Calculated properties

With HSE12s, we obtain for TiTe3 (P4/mmm) a net magnetic moment μ of 0.40 μB/atom.
Calculations on Cr2Te (Cmcm) with r2SCAN (remark: doubtful) yield a net magnetic moment μ of 0.06 μB/atom.
With mBJ, we obtain for β-CrPO4 (spins alternating (001) planes) a net magnetic moment μ of 0.00 μB/atom.
With optPBE-vdW, we obtain for CeAu2In (Fm-3m) (remark: doubtful: the run may have ended in a false, metastable or unconverged electronic or spin state) a net magnetic moment μ of 0.00 μB/atom.
Calculations on TiTaFeCo (F-43m) with PBEsol yield a net magnetic moment μ of 0.43 μB/atom.
With r2SCAN+rVV10, we obtain for Mn2AlB2 MAB phase (-1.2% biaxial strain in the (001) plane) a net magnetic moment μ of 0.19 μB/atom.
Calculations on PrSCl (P4/nmm) with PBEsol yield a net magnetic moment μ of 0.67 μB/atom.
Calculations on TaWCo6 (Pmm2) with HSE06 yield a net magnetic moment μ of 0.83 μB/atom.
With PBEsol, we obtain for Ru2Ir9Co (P4/mmm) (at 4.5 GPa) a net magnetic moment μ of 0.05 μB/atom.
With PBEsol, we obtain for FeMo (P4/nmm) (remark: not the ground state) a net magnetic moment μ of 0.97 μB/atom.
With r2SCAN+rVV10, we obtain for CoAu5 (P4/mmm) a net magnetic moment μ of 0.34 μB/atom.
In experiments on unstrained FeCo2Ge (Fm-3m), the saturation moment per atom is 1.498 μB (polycrystal, saturation magnetization). Calculations on Heusler FeCo2Ge (+2% biaxial strain in the (001) plane, other dimensions held) with PBEsol yield a net magnetic moment μ of 1.37 μB/atom.
Calculations on Fe2PdB2 (P4/mbm) with LDA yield a net magnetic moment μ of 0.61 μB/atom.
With r2SCAN+SOC, we obtain for SrCrF6 (Fm-3m) a net magnetic moment μ of 0.25 μB/atom.
Calculations on Na3Mn2BiO6 (C2) (+2.25% biaxial strain in the (001) plane) with WC yield a net magnetic moment μ of 0.00 μB/atom.
Calculations on MnFeSi (Cm) with v2-sregTM yield a net magnetic moment μ of 0.00 μB/atom.
With optB86b-vdW+U, we obtain for GdAgOS (P4/nmm) (on the lattice of GdAgOSe) a net magnetic moment μ of 1.75 μB/atom.
With MS-PBEl, we obtain for La3Cr2N6 (I4/mmm) (spins ferromagnetic) a net magnetic moment μ of 0.25 μB/atom.
With PBEsol, we obtain for URuGa5 (P4/mmm) (+3.6% shear strain between [110] and [001]) (remark: not the ground state) a net magnetic moment μ of 0.22 μB/atom.
With SOGGA, we obtain for Mo2Ta2S5Te3 (P3m1) (remark: doubtful) a net magnetic moment μ of 0.03 μB/atom.
With PBEsol, we obtain for NaRuO3 (P2_1/m) a net magnetic moment μ of 0.20 μB/atom.
With PBEsol, we obtain for MnRh5Co2 (I4/mmm) a net magnetic moment μ of 0.70 μB/atom.
Calculations on CoPd5 (R32) (at 3 GPa) with BLYP yield a net magnetic moment μ of 0.61 μB/atom.
Calculations on V2Ti2O7 (Fd-3m) with LDA yield a net magnetic moment μ of 0.36 μB/atom.